Crystal & Symmetry & System & Method & Remark & Result & experiment \\
\hline
Ca$_{10}$Ge$_{16}$B$_{6}$O$_{51}$ & Pba2, orthorhombic & - & DFT (PBEsol) & - & formation energy -2.3 eV atom⁻¹ & - \\
K & Im-3m & - & vdW-DF3-opt2 & - & aggregate shear modulus 1.31 GPa; E (polycrystalline average) 3.55 GPa; effective isotropic Poisson ratio 0.350; elastic stiffness constant C$_{11}$ 4.4 GPa; elastic stiffness constant C$_{12}$ 3.7 GPa; elastic stiffness constant C$_{13}$ 3.7 GPa & shear modulus = 1.3 GPa (bcc), Young's modulus = 3.4 GPa, Poisson's ratio = 0.35 (bcc, polycrystal, derived from measured elastic moduli), C11 = 3.7 GPa (bcc, single crystal, 298 K), C12 = 3.1 GPa (300 K) \\
YFe$_{3}$ & R$\bar{3}$m, rhombohedral & - & DFT (PBE) & - & unit-cell parameter a 5.087 Å; lattice constant c 24.260 Å & a = 5.133, c = 24.6 Å (PuNi3 type) \\
Ni$_{2}$TiSn & Fm$\bar{3}$m, cubic & - & revPBE+D3 & - & unit-cell parameter a 6.014 Å & a = 6.095 Å (full-Heusler cubic, powder) \\
xenotime YbPO$_{4}$ & - & - & LAK & - & Yb spin magnetic moment m$_{s}$ 0.98 μB & - \\
Mg$_{3}$Cd & P6$_{3}$/mmc, hexagonal & - & SCAN & - & longitudinal velocity of sound 4.58 km/s; transverse speed of sound 2.50 km/s; T$_{D}$ 301 K & Debye temperature = 290 K (measured at about half the Debye temperature) \\
tetragonal AgGaS$_{2}$ & - & - & DFT (r2SCAN) & - & longitudinal velocity of sound 4.50 km/s; transverse speed of sound 2.07 km/s; T$_{D}$ 247 K & Debye temperature = 255 K (single crystal) \\
W5B21 & P63/m & - & revPBE & - & aggregate shear modulus 237 GPa; E (polycrystalline average) 553 GPa; effective isotropic Poisson ratio 0.166 & - \\
SeCl4 & C2/c & - & DFT (r2SCAN) & - & formation energy -0.4 eV atom⁻¹ & formation enthalpy = -183.3 kJ/mol (298 K) \\
T′-Nd2CuO4 & I4/mmm & on the r2SCAN+U structure & HISS & 4f levels left out & theoretical direct band gap 3.77 eV & - \\
wolframite-type manganese tungstate & - & - & AM05 & - & V/N 11 Å³ per atom & volume = 11.53 Å³/atom (diffraction) \\
cubic Cu$_{3}$N & - & - & r²SCANh & - & formation energy 0.2 eV atom⁻¹ & formation enthalpy = 0.194 eV/atom (298 K) \\
Ba$_{4}$Ru$_{3}$O$_{10}$ & Cmce, orthorhombic & - & r²SCAN+D4 & - & theoretical energy band gap 0.4 eV & - \\
Nb4AlC3 & P63/mmc & - & vdW-DF-cx & - & aggregate shear modulus 153 GPa; E (polycrystalline average) 375 GPa; effective isotropic Poisson ratio 0.224; elastic stiffness constant C$_{11}$ 441 GPa; elastic stiffness constant C$_{12}$ 130 GPa; elastic stiffness constant C$_{13}$ 137 GPa & shear modulus = 127 GPa, Young's modulus = 306 GPa, Poisson's ratio = 0.2 (413 MAX phase) \\
rock-salt NaBr & Fm-3m & - & DFT (r2SCAN) & - & static dielectric constant κ 6 & static permittivity = 6.4 (NaCl type, infrared reflectivity oscillator fit) \\
zircon-type YbVO$_{4}$ & - & - & HSE06+D3 & - & unit-cell parameter a 6.995 Å; lattice constant c 6.192 Å & a = 7.043, c = 6.247 Å \\
L12 FePd$_{3}$ & Pm$\bar{3}$m, cubic & - & MS2 & - & unit-cell parameter a 3.837 Å & a = 3.851 Å (cP4, L1_2 type) \\
chalcopyrite ZnGeAs$_{2}$ & - & - & hybrid DFT (HSE06) & - & unit-cell parameter a 5.701 Å; lattice constant c 11.209 Å & a = 5.671, c = 11.153 Å (chalcopyrite, 298 K) \\
Pr$_{2}$Te$_{4}$O$_{11}$ & C2/c, monoclinic & - & revPBE & - & formation energy -1.6 eV atom⁻¹ & - \\
SiI$_{4}$ & Pa$\bar{3}$, cubic & - & revTPSS & it relaxed far from the starting structure & theoretical energy band gap 3.2 eV & - \\
CsB$_{3}$O$_{5}$ & P2$_{1}$2$_{1}$2$_{1}$, orthorhombic & - & PBE0 & - & V/N 14 Å³ per atom & volume = 13.49 Å³/atom (diffraction) \\
MgNi$_{3}$C & Pm$\bar{3}$m, cubic & - & PBE0 & - & unit-cell parameter a 3.774 Å & a = 3.811 Å (cubic antiperovskite) \\
SrB6 & Pm-3m & - & PBE0 & - & unit-cell parameter a 4.182 Å & a = 4.193 Å \\
L12 LuPd$_{3}$ & - & - & BEEF-vdW & - & formation energy -0.9 eV atom⁻¹ & - \\